DFT results

compound & symmetry & system & method & remark & magnetic moment [μB/atom] & experiment \\
\hline
cubic Mn2CoIn & No. 216 & +3.6% biaxial strain parallel to (001) & LDA (VWN) & doubtful & 0.41 & unstrained Mn2CoIn (F-43m): saturation moment per atom = 0.475 μB (polycrystal, 5 K, SQUID) \\
UIr2Ge2 & I4/mmm & +3% biaxial strain in the (001) plane & DFT (PBEsol) & not the ground state & 0.46 & - \\